When Ta2VCo2Mo [C2/m] is calculated with DFT-HSE06 (remark: without LO-TO splitting), the highest Γ-point phonon frequency is 345 1/cm.

Experimentally, ZrGeO4 (I41/a) has a highest zone-centre phonon of 802 cm⁻¹ (powder, Raman spectroscopy). When zirconium germanate [I41md] is calculated with DFT-HSE06 (remark: without LO-TO splitting), the highest Γ-point phonon frequency is 837 1/cm.

We ran PET-OMAD-S (machine-learned potential) on Cu3Sc3SiSe8 [P-4] (under biaxial strain of -1.2% in the (001) plane) (remark: without LO-TO splitting) and found that its highest Γ-point phonon frequency is 403 1/cm.

We ran DFT-r2SCAN on ScAgCd2 [Fm-3m] (+0.8% biaxial strain in the (111) plane) (remark: without LO-TO splitting) and found that its highest Γ-point phonon frequency is 209 1/cm.

When Cs2PbSe2O8 [R-3m] is calculated with DFT-PBEsol (remark: without LO-TO splitting), the highest Γ-point phonon frequency is 884 1/cm.

When unstrained Ni2SiO4 (spinel, Fd-3m) is measured, the highest zone-centre phonon is 849 cm⁻¹ (Raman). We ran Hartree-Fock on Ni2SiO4 [Fd-3m] (-1.6% biaxial strain in the (110) plane) (remark: without LO-TO splitting) and found that its highest Γ-point phonon frequency is 928 1/cm.

We ran r2SCAN+D3(BJ) on Sn3SeS5 [P3m1] (under biaxial strain of -0.75% in the (0001) plane) (remark: without LO-TO splitting) and found that its highest Γ-point phonon frequency is 362 1/cm.

When MnSnS4 [P2/m] (under +1.5% shear between [010] and [001]) is calculated with r2SCAN+rVV10 (remark: without LO-TO splitting), the highest Γ-point phonon frequency is 357 1/cm.

We ran DFT-r2SCAN on Ta2VSiC4 [P3m1] (on the lattice of Ta2NbSiC4) (remark: without LO-TO splitting) and found that its highest Γ-point phonon frequency is 653 1/cm.

When loellingite iron diarsenide is calculated with DFT-r2SCAN (remark: without LO-TO splitting), the highest Γ-point phonon frequency is 338 1/cm.

When MgYZn2Ga [I-4m2] (lattice parameters set to MgYZn2Pb values) is calculated with MACE-MPA-0 (machine-learned potential) (remark: without LO-TO splitting), the highest Γ-point phonon frequency is 207 1/cm.

We ran DFT-PBEsol on LaAuGa2 [R-3m] (under biaxial strain of +1.5% in the (0001) plane) (remark: without LO-TO splitting) and found that its highest Γ-point phonon frequency is 171 1/cm.

When SnB2TiS6 [R-3] (ε_biax = +1% in the (0001) plane, all other strains zero) is calculated with DFT-PBEsol (remark: without LO-TO splitting), the highest Γ-point phonon frequency is 801 1/cm.

When Pt2NiGa [P4/mmm] (under +4.5% shear between [001] and [100]) is calculated with DFT-r2SCAN (remark: without LO-TO splitting), the highest Γ-point phonon frequency is 242 1/cm.

When InGa2AlP4 [I-4] is calculated with PET-OMat-S+D3(BJ) (machine-learned potential) (remark: without LO-TO splitting), the highest Γ-point phonon frequency is 426 1/cm.

When TiRuAl6 [P4/mmm] is calculated with PET-OMAD-S (machine-learned potential) (remark: without LO-TO splitting), the highest Γ-point phonon frequency is 366 1/cm.

We ran DFT-PBEsol on MnAgZnIn [P4mm] (uniaxial [110] strain of -2.25%) (remark: doubtful: it relaxed to a cell whose proportions differ from the given one's by over 8%; without LO-TO splitting) and found that its highest Γ-point phonon frequency is 223 1/cm.

We ran DFT-HSE06 on InYO2 [P63/mmc] (lattice parameters set to InBiO2 values) (remark: without LO-TO splitting) and found that its highest Γ-point phonon frequency is 509 1/cm.

We ran rVV10 on LiMn3S4F2 [P-3m1] (remark: without LO-TO splitting) and found that its highest Γ-point phonon frequency is 347 1/cm.

When BaZnAgSnGe [Imm2] is calculated with DFT-PBEsol (remark: without LO-TO splitting), the highest Γ-point phonon frequency is 182 1/cm.

When HfZr2 [P6/mmm] (under biaxial strain of -1.5% in the (0001) plane) is calculated with HSE03 (remark: without LO-TO splitting), the highest Γ-point phonon frequency is 163 1/cm.

We ran DFT-HSE06 on K2CoF2Br2 [C2/m] (ε_biax = +2% in the (001) plane, all other strains zero) (remark: without LO-TO splitting) and found that its highest Γ-point phonon frequency is 456 1/cm.

When CaAgAsO4 [Cmcm] is calculated with DFT-r2SCAN (remark: without LO-TO splitting), the highest Γ-point phonon frequency is 855 1/cm.

We ran DFT-PBEsol on PtCu2Al2 [P3m1] (remark: without LO-TO splitting) and found that its highest Γ-point phonon frequency is 364 1/cm.

We ran DFT-r2SCAN on Mg2Hg4Se5S [Cm] (remark: without LO-TO splitting) and found that its highest Γ-point phonon frequency is 340 1/cm.

We ran DFT-PBEsol on Cd2YSbO6 [R3] (remark: without LO-TO splitting) and found that its highest Γ-point phonon frequency is 687 1/cm.

When CsRb5Au2Br4 [C2/m] (-1.5% biaxial strain in the (001) plane) is calculated with DFT-r2SCAN (remark: without LO-TO splitting), the highest Γ-point phonon frequency is 92 1/cm.

When PbZn4Te5 [Imm2] is calculated with DFT-r2SCAN (remark: without LO-TO splitting), the highest Γ-point phonon frequency is 184 1/cm.

We ran PET-OMat-S (machine-learned potential) on GaAl3N3P [Amm2] (remark: without LO-TO splitting) and found that its highest Γ-point phonon frequency is 584 1/cm.

When InAl3As3P [P3m1] is calculated with DFT-r2SCAN (remark: without LO-TO splitting), the highest Γ-point phonon frequency is 428 1/cm.

We ran MACE-MPA-0 (machine-learned potential) on TiCoPtCu [F-43m] (remark: without LO-TO splitting) and found that its highest Γ-point phonon frequency is 216 1/cm.

We ran PET-OMAD-S+D3(BJ) (machine-learned potential) on In5P4Sb [Cm] (remark: without LO-TO splitting) and found that its highest Γ-point phonon frequency is 339 1/cm.